Computed values

1. TiO2 (space group Pnma), +0.75% shear strain between [100] and [010]: r2SCAN meta-GGA (remark: without LO-TO splitting) maximum zone-center phonon frequency (no LO-TO splitting) 1018 cm^-1 [lab value: unstrained TiO2 (rutile, P42/mnm): highest zone-centre phonon = 826 cm⁻¹ (Raman-active B2g mode)]
2. ordered NiCl<sub>1.5</sub>Br<sub>0.5</sub> (space group C2/m), (001) biaxial strain, ε<sub>∥</sub> = +3%, ε<sub>⊥</sub> = 0: rev-vdW-DF2 mean NN distance 2.440 Å, shortest bond length from Ni to its first coordination sphere 2.418 Å, distance from Ni to its farthest first-shell neighbor 2.536 Å
3. TiWC (space group P3m1), at p = 2.5 GPa: r2SCAN meta-GGA (remark: without LO-TO splitting) maximum zone-center phonon frequency (no LO-TO splitting) 686 cm^-1
4. SnSi<sub>3</sub>C<sub>2</sub>Ge<sub>2</sub> (space group Pmm2), uniaxial strain ∥ [010]: -1.5%: PET-OMAD-S (machine-learned potential) (remark: doubtful: it relaxed to a cell whose proportions differ from the given one's by over 8%) elastic strain energy 1.399 meV per atom, stress along the uniaxial loading direction (positive for tension) -1.854 GPa
5. H<sub>2</sub>ZrTeO<sub>6</sub> (space group R-3): r2SCAN meta-GGA lattice parameter a 4.653 Å, lattice constant c 14.66 Å, mass density 5.743 g/cm³, mean NN distance 1.561 Å, shortest bond length from H to its first coordination sphere 1.447 Å, distance from H to its farthest first-shell neighbor 1.447 Å
6. WO3 (space group Pm-3m): LAK calculated energy gap 1.13 eV [lab value: WO3 (P21/c): band gap = 2.7 eV (indirect)]
7. SiO<sub>2</sub> (space group R32): PET-OMat-S (machine-learned potential) average volume per atom 16.4 Å3/atom [lab value: SiO2 (P3221): volume = 12.57 Å³/atom (diffraction)]
8. α-Al: DFT (PBE) transverse sound velocity v<sub>t</sub> of the polycrystalline aggregate 3.199 km/s, Θ<sub>D</sub> (elastic) 420.5 K [lab value: transverse speed of sound = 3.04 km/s (polycrystal, 295 K), Debye temperature = 394 K (fcc)]
9. HfWTa<sub>2</sub>Si<sub>4</sub> (space group Pm): DFT (PBEsol) formation energy per atom -0.46 eV/atom
10. ordered ZnSe<sub>0.5</sub>S<sub>0.5</sub> (space group P-4m2): GW (G0W0@PBE) calculated E<sub>g</sub> (direct) 2.671 eV
11. Sb<sub>3</sub>O<sub>7</sub>F (space group Cmmm), (010) biaxial strain, ε<sub>∥</sub> = +2%, ε<sub>⊥</sub> = 0: DFT (PBEsol) density of states within about 0.4 eV of the Fermi energy 0.143 states/eV per atom
12. NaTiNBr (space group R3m), (0001) biaxial strain, ε<sub>∥</sub> = +3%, ε<sub>⊥</sub> = 0: DFT (PBEsol) mean Fermi velocity ⟨v<sub>F</sub>⟩ 1.493 10⁵ m/s, largest local magnetic moment (spin contribution) 0.697 μB, elastic strain energy 17.91 meV per atom, mean biaxial stress (tension positive) 6.143 GPa
13. NaLiBi<sub>2</sub>O<sub>6</sub> (space group R3): MACE-MPA-0 (machine-learned potential) elastic tensor component C<sub>44</sub> 9.09 GPa, Poisson's ratio (Hill) 0.297, longitudinal sound velocity v<sub>l</sub> (polycrystalline) 3.374 km/s, transverse sound velocity v<sub>t</sub> of the polycrystalline aggregate 1.811 km/s, Θ<sub>D</sub> (elastic) 248.5 K
14. TaSi<sub>3</sub>C<sub>4</sub> (space group P3m1), uniaxial strain ∥ [0001]: +1.6%: DFT (PBE) average volume per atom 11.6 Å3/atom
15. inverse perovskite Sc<sub>3</sub>InN, -1.5% (001) biaxial strain: DFT (PBE) density of states within about 0.2 eV of the Fermi energy 0.458 states/eV per atom, elastic strain energy 6.204 meV per atom, mean biaxial stress (tension positive) -3.859 GPa
16. 2H-AlP, at p = 1 GPa: r²SCAN+D3(BJ) (remark: without LO-TO splitting) maximum zone-center phonon frequency (no LO-TO splitting) 451 cm^-1